## first intermediate in the aqueous cleavage of the Si-Si bond of SiH2(OH)-Si(SiH3)3 (a cluster model of silicon) by OH⁻, 3 further explicit waters, etchant at 1 mol/L, associative path; at this point: adduct
B3LYP-D4/C-PCM results
Si-Si distance (bond to the leaving group): 2.569 Å

## the reaction Mo(NH)(OH)* + H* → Mo(NH)* + H2O* on Mo/N-terminated β-Mo2N(001)
harmonic transition-state theory on rev-vdW-DF2 results
remark: this method missed its lab check on barriers; probably too high; only an estimate, as no saddle converged
log10 of the forward rate constant in s⁻¹ (200 °C, per site at unit coverages): -15.2
log10 of the forward rate constant in s⁻¹ (300 °C, per site at unit coverages): -9.7
log10 of the forward rate constant in s⁻¹ (400 °C, per site at unit coverages): -5.9

## amorphous HfO2 with 6.7 OH per nm², reaction Hf(NEtMe)4 → HfC12H32N4(H)* (in which the surface's O-H bond parts, with what it took from the surface in brackets; Hf(NEtMe)4 = tetrakis(ethylmethylamido)hafnium) at a full inhibitor layer of butylphosphonic acid (bound by BuPO3H2 + OH* → PC4H10O3* + H2O; 3.3 per nm²), 1.19 nm² cell, gas at 10 Pa
transition-state theory on ωB97M-V//r²SCAN+rVV10 results
remark: not checked against measurements; an unconfirmed saddle; one patch of a glass that a learned potential made; with estimated vibrations
log10 of the rate constant of the reaction from the adsorbed state in s⁻¹ (250 °C): -5.1

## zinc-blende GeSi [F-43m], O on Ge's site, ordered model, neutral, O relaxed off the site, like an interstitial beside a vacancy
HSE06 results
remark: from a small supercell, whose images affect the defect strongly
distance from O to Si (the 2 nearest Si among the neighbors of O and of its starting site): 1.69 Å
stretching force constant between O and Si (the 2 nearest Si among the neighbors of O and of its starting site): 15.8 eV/Å²
distance from O to Si (the 3rd to 4th nearest Si among the neighbors of O and of its starting site): 3.07 Å
stretching force constant between O and Si (the 3rd to 4th nearest Si among the neighbors of O and of its starting site): 0.2 eV/Å²

## amorphous indium gallium zinc oxide with an atomic ratio of In:Ga:Zn = 1:1:4, O atom (bonded to 4 Zn; 3.66 Å from the defect) at an O vacancy holding two H (charge +2; as one H on metal and a hydroxyl; the missing O was bonded to 4 Zn; nearest metals Zn at 2.0 Å, Zn at 2.3 Å, Zn at 2.3 Å, Zn at 2.3 Å and Zn at 3.5 Å)
r²SCAN results
remark: not checked against measurements; a learned potential made the glass; without the cell's charged background, about 0.2 eV higher per unit of positive charge; with the core hole its sign may differ
initial-state O 1s binding-energy shift (relative to its element's mean in the defect-free film): 0.01 eV
initial-state O 1s binding-energy shift (relative to the same atom without the defect): -0.27 eV

## monolayer MoS<sub>2</sub>, one impact of a neutral 25 eV Ar atom, incident along the normal, on a line that passes 1.44 Å from S at the top and 1.89 Å from S at the top, slab at 0 K, at the moment of the greatest force on the projectile
r²SCAN results
remark: not checked against measurements; one trajectory, not a mean
potential energy (relative to the slab at rest and the projectile far away): 10.26 eV

## monoclinic ZrO2 [P21/c], Ti on Zr's site, charge +2, spin 1, about C1 symmetry, nucleus: Zr with 7 O at 2.02 to 2.33 Å, 2.33 Å from the atom with the most spin
DD-PBE0 on HSE06 geometries results
remark: a lower, rearranged state exists
net spin on the atom (in its Voronoi cell): -0.020 electrons

## SrPd<sub>5</sub> [No. 191], (11-20) top surface, current along [0001], single crystal with fully diffuse surfaces
r²SCAN + a Boltzmann size-effect model results
remark: not checked against measurements; its bulk resistivity comes from a calculation that missed its lab check
thin-film resistivity at 295 K (5 nm thick): 22.1 μΩ cm
thin-film resistivity at 295 K (10 nm thick): 19.6 μΩ cm
thin-film resistivity at 295 K (20 nm thick): 18.3 μΩ cm

## zinc-blende InAs [F-43m], interstitial W, with the pure elements as reservoirs
r²SCAN+rVV10 with HSE06 band edges results
remark: a lower state may be missing; not checked against measurements
formation energy with Fermi level in mid gap: 4.49 eV
most stable charge with Fermi level in mid gap: 3 e

## H-covered Si(110), reaction SiCl2(g) + H* → SiHCl2* (insertion in a surface bond) at a surface Si atom, 1.25 nm² cell
ωB97M-V//r²SCAN+rVV10 results
remark: not checked against measurements
adsorption energy before reaction (negative if bound): -0.38 eV
reaction energy (from the separated reactants to the product): -1.70 eV

## reaction Rh(acac)3* → Rh(acac)2* + acac* on Al/Rh-terminated RhAl(110), acac: acetylacetonate
r²SCAN+rVV10//rev-vdW-DF2 results
remark: this method puts whole depositions too far uphill
reaction energy (each species adsorbed separately): -2.70 eV

## amorphous In-Ga-Zn oxide (In:Ga:Zn = 2:2:1), Zn atom (bonded to 4 O; 3.05 Å from the defect) at interstitial H (charge -1; as H on metal; nearest metals Ga at 1.6 Å, Ga at 2.4 Å, Zn at 2.5 Å, Zn at 3.0 Å and In at 3.5 Å)
LAK on r²SCAN geometries results
remark: such values missed their lab check; a learned potential made the glass; usually not the lowest form at this charge; includes a lasting rearrangement of the glass
quadrupole coupling C_Q of ⁶⁷Zn: 13.6 MHz

## bare Mo(110), reaction HCOOH → O2CH* + H* (by O-H scission), 1.12 nm² cell
RPBE//r²SCAN+rVV10 results
remark: r2SCAN+rVV10 missed its lab check on barriers
activation barrier (from the adsorbed state): 0.59 eV
transition-state energy (relative to the separated reactants): -0.07 eV

## ScAg<sub>4</sub> [No. 87]
r²SCAN results
lattice constant a: 6.604 Å
lattice constant c: 4.069 Å
observed: a = 6.574, c = 4.069 Å (diffraction)

## reaction MoH2(cyclo[CCHCHCHCH])(Cp)* → MoH2(Cp)* + cyclo[CCHCHCHCH]* on Si-terminated tetragonal MoSi2(112)
RPBE//rev-vdW-DF2 results
remark: the barrier may be far too high, as the path may not begin at the reactant's lowest pose; an earlier saddle may be higher; no saddle, and the path may rise further
energy of the proposed path's top above the adsorbed reactant: 0.92 eV

## otherwise hydrogen-covered 4H-SiC(000-1), reaction CH3* → CH2* + H* (decomposition of an adsorbed fragment; the group's H moves to a surface C atom that is two bonds from its site) at two neighbouring top atoms (C-CH3 and bare C), 0.98 nm² cell
r²SCAN+rVV10 results
Bader charge of the reacting H atom at the transition state: 0.12 e

## FeB-type TiSi
PBEsol results
remark: not checked against measurements
squared Drude plasma energy (along a): 5.89 eV²
squared Drude plasma energy (along b): 6.09 eV²
squared Drude plasma energy (along c): 6.14 eV²

## Cu [Fm-3m], (223) surface, unreconstructed, vicinal to (111)
RPBE on rescaled PBEsol geometries results
remark: not checked against measurements
work function: 4.41 eV
observed: Cu (Fm-3m): work function = 4.65 eV (clean metal electrode)

## TaSi<sub>2</sub> [No. 180], Na dopant on a Si site (NaSi)
r²SCAN results
Bader charge of Na: 0.72 e
magnetic moment of Na: 0.0 μB
relaxation volume: 8.1 Å³
shortest Na-Si distance: 2.62 Å
shortest Na-Ta distance: 2.72 Å

## the gas-phase ion-pair formation e⁻ + PhSH → C6H5S⁺ (SMILES [S]c1ccccc1) + H⁻ + e⁻, parent molecule: benzenethiol
CCSD(T)//ωB97X-D3(BJ) results
remark: not checked against measurements; a ground state's spin is unsure; spin-contaminated
thermochemical threshold energy at 0 K: 11.10 eV

## P4mm KNbO<sub>3</sub>(001) ferroelectric capacitor with VO<sub>2</sub>-terminated SrVO<sub>3</sub>(001) top and bottom electrodes in short circuit, 17 cation planes thick, ending in KO, cubic perovskite SrVO3 strained to fit the film, abrupt single-domain model
spin-polarized r²SCAN+rVV10 on geometries relaxed without spin results
remark: the same calculation in r2SCAN+rVV10 missed its lab check; sensitive to the k-mesh; sensitive to spin; carriers spilled into the film in r2SCAN+rVV10, so barriers and fields reflect a pinned band edge, not the interface; includes any change in the interface's bonding
change in the electron barrier on polarization switching (pointing away from the electrode minus toward it): 0.31 eV

## the gas-phase reaction TiCl4(NH2Me) → TiCl4 + MeNH2
PBE0-D3(BJ) results
remark: not checked against measurements
bond dissociation enthalpy at 298 K: 79.4 kJ/mol
reaction entropy at 298 K and 1 bar: 153 J/(mol K)

## wurtzite CdS [No. 186], As dopant on a Cd site (AsCd)
DD-RSH-CAM results
remark: a further charge may be stable
highest stable charge: 3 e
lowest stable charge: 0.00 e

## amorphous indium gallium zinc oxide with an atomic ratio of In:Ga:Zn = 2:1:1, O atom (bonded to 2 In and 1 Ga; 2.71 Å from the defect) at an O vacancy holding two H (charge +2; as one H on metal and a hydroxyl; the missing O was bonded to 3 In; nearest metals In at 1.9 Å, In at 2.1 Å, In at 2.3 Å, In at 3.1 Å and Ga at 3.3 Å)
HSE06 on r²SCAN geometries results
remark: such values missed their lab check; a learned potential made the glass
quadrupole coupling C_Q of ¹⁷O: 4.90 MHz